DFT results

ZnS in No. 156, -1.5% biaxial strain in the (10-10) plane | HSE06 hybrid DFT | atomic volume 19.6 Å^3/atom; vs observed: unstrained ZnS (16-layer polytype, P63mc): volume 19.78 Å³/atom (diffraction)
Mg2Rh3In in Cmmm, -2.25% uniaxial strain along [100] | MS0 | atomic volume 15.0 Å^3/atom